First-principles data

* CoCdO2 in P4/mmm: CHGNet 0.3.0 (machine-learned potential) (remark: not the ground state) bulk modulus B_0 165 GPa
* MoWTaP3 in P3m1: PBEsol formation enthalpy -0.74 eV per atom
* AlZn in Pm-3m: LDA formation enthalpy 0.13 eV per atom
* RbBr (rubidium bromide) in Pm-3m, -2% biaxial strain in the (001) plane: optB88-vdW calculated minimum direct energy gap 4.396 eV; vs experimental value: unstrained RbBr (Fm-3m): band gap = 7.7 eV (single crystal)
* NiPt2Fe in Pmmm, +2.4% uniaxial strain along [001], other dimensions held: PBEsol net spin moment 1.04 μ_B/atom
* SnO (stannous oxide), freestanding sheet, +1% uniaxial strain along a shortest lattice vector: PBE E_strain 0.010 meV atom⁻¹, in-plane uniaxial stress (+ tensile, − compressive) -0.037 N/m
* Pt (platinum): MEAM (force field) bulk modulus B_0 289 GPa; vs experimental value: bulk modulus = 276.4 GPa (300 K)
* InGaSe2, sheet, -1.6% uniaxial strain in its plane, at right angles to a shortest lattice vector: PET-OMat-S (machine-learned potential) lowest optical phonon frequency at Γ (imaginary shown as negative) 41.07 cm^-1
* SnSiO4 in Cmmm, +1% uniaxial strain along [100]: LDA cell volume per atom 9.8 Å³ per atom
* PbGe9 in Imm2, -4.5% uniaxial strain along [100], other dimensions held: LAK density of states within about 0.2 eV of the Fermi energy 0.051 states/eV per atom
* hcp palladium, +4.5% shear strain between [1-100] and [0001]: MEAM (force field) (remark: without LO-TO splitting) highest Γ-point phonon frequency 195 cm^-1
* Au3Be4Mg in R3: MACE-MPA-0 (machine-learned potential) bulk modulus B_0 130 GPa
* alpha-Si3N4 in P31c: PBE effective mass of electrons 0.71 m₀; vs experimental value: Si3N4 (amorphous): electron mass = 0.5 m_e (film, approximate value)
* BVO4 in Cmmm: SevenNet-0 (machine-learned potential) lowest optical phonon frequency at Γ (imaginary shown as negative) -618.3 cm^-1
* CaC2-II in C2/c: RPBE (remark: without LO-TO splitting) highest Γ-point phonon frequency 1863 cm^-1; vs experimental value: highest zone-centre phonon = 1874 cm⁻¹ (powder, Raman)
* InNiZr2Li in Cmmm: LAK cell volume per atom 19.1 Å³ per atom
* V3TaC4 in P-6m2: PBE (remark: doubtful) density of states within about 0.2 eV of the Fermi energy 0.654 states/eV per atom
* Ag4V2O7 in P-3m1: PBE+U cell volume per atom 17.5 Å³ per atom
* Zn4Pd2AuPt in Pmmm: RPBE (remark: doubtful: it includes the strain energy of another functional's geometry) formation enthalpy -0.42 eV per atom
* wurtzite magnesium telluride, +2% biaxial strain in the (0001) plane, other dimensions held: LDA E_strain 6.660 meV atom⁻¹, average in-plane normal stress (+ tensile, − compressive) 1.626 GPa
* B4NAsSb2 in R3m: MACE-MPA-0 (machine-learned potential) lowest optical phonon frequency at Γ (imaginary shown as negative) -336.3 cm^-1
* Zn5MgO6 in Cm, -2% uniaxial strain along [100]: HSE06@PBE calculated minimum direct energy gap 2.942 eV
* Ag2AlBZrO6 in R3m, on the lattice of K2AlBZrO6: PBE0@PBE calculated band gap 3.18 eV
* Cs2S (caesium sulfide) in Fm-3m: LDA bulk modulus B_0 21 GPa; vs experimental value: Cs2S (Pnma): bulk modulus = 6.7 GPa